DFT-PBEsol run on Ir1 Pt12 Rh2 (I4/m, no. 87), under an applied pressure of 5 GPa finished: volume = 15 Å³/atom
MACE-MPA-0 (machine-learned potential) run on Hf2TiRu (P4/mmm) finished: volume = 18 Å³/atom
DFT-r2SCAN run on NiCo4Pd (P3m1) finished: volume = 12 Å³/atom
r2SCAN+D3(BJ)-ATM run on C5H11NO5 (Cc, no. 9), under an applied pressure of 2 GPa finished: volume = 7 Å³/atom [lab value: C5H11NO5 (Cc) at ambient pressure: volume = 8.36 Å³/atom (122 K, diffraction)]
PET-OMat-S (machine-learned potential) run on In2B5P3As4 (R3m), at 3 GPa finished: volume = 16 Å³/atom
DFT-PBEsol run on cubic K2TeBr6 (Fm-3m), -1% uniaxial strain along [001] finished: volume = 33 Å³/atom [lab value: unstrained K2TeBr6 (Fm-3m): volume = 34.47 Å³/atom (diffraction)]
HSE06+D3(BJ) run on Cu1 La4 Pd1 Zn2 (P-6m2, no. 187) (remark: doubtful: it relaxed to a cell whose proportions differ from the given one's by over 8%) finished: volume = 23 Å³/atom
AM05 run on Al3 Ni1 Ru2 (P4/mmm, no. 123), under uniaxial strain of -0.8% in the [001] direction finished: volume = 13 Å³/atom
MACE-MPA-0 (machine-learned potential) run on UNi4Al (F-43m), +3% biaxial strain in the (001) plane finished: volume = 14 Å³/atom
DFT (LDA) run on GeBi2Te4 (I-4m2) finished: volume = 31 Å³/atom [lab value: GeBi2Te4 (R-3m): volume = 29.61 Å³/atom (diffraction)]
DFT-PBEsol run on Al1 Fe3 Ti2 (P4/mmm, no. 123), under uniaxial strain of +3% in the [001] direction finished: volume = 12 Å³/atom
DFT-r2SCAN run on SrPd2GaAl (I-4m2) finished: volume = 20 Å³/atom
DFT-HSE06 run on Al3 Nb1 O7 (Pnma, no. 62) finished: volume = 13 Å³/atom
optB88-vdW run on tantalum diselenide (Fmm2, no. 42), (010) biaxial strain, ε = -2% finished: volume = 22 Å³/atom [lab value: unstrained TaSe2 (P63/mmc): volume = 21.67 Å³/atom (diffraction)]
DFT-PBEsol run on Al4 As6 B3 Bi1 (Imm2, no. 44) finished: volume = 20 Å³/atom
optB86b-vdW run on Cd1 Pd1 Pt4 Sb1 (P4/mmm, no. 123) finished: volume = 18 Å³/atom
PET-OMat-S (machine-learned potential) run on WIrCo2 (Cmcm) finished: volume = 13 Å³/atom
DFT-PBEsol run on Ca1 La1 Sn4 (F-43m, no. 216) finished: volume = 28 Å³/atom
DFT-PBEsol run on Ag1 F6 Ni1 Rb2 (Fm-3m, no. 225) finished: volume = 15 Å³/atom
SOGGA11 run on Mo1 Sb3 W1 (Cm, no. 8), under an applied pressure of 1 GPa finished: volume = 21 Å³/atom
DFT-r2SCAN run on ordered Sn1.5Si1.5P4 (Pm, no. 6) finished: volume = 24 Å³/atom
EAM (force field) run on Fe3 Ni2 (P4/mmm, no. 123), under uniaxial strain of +0.8% in the [100] direction finished: volume = 11 Å³/atom
DFT-r2SCAN run on Ge1 Si3 Sn2 (P3m1, no. 156) finished: volume = 25 Å³/atom
DFT-PBEsol run on Eu3 Sn1 Te5 Zn1 (R3m, no. 160), (0001) biaxial strain, ε = +3% finished: volume = 31 Å³/atom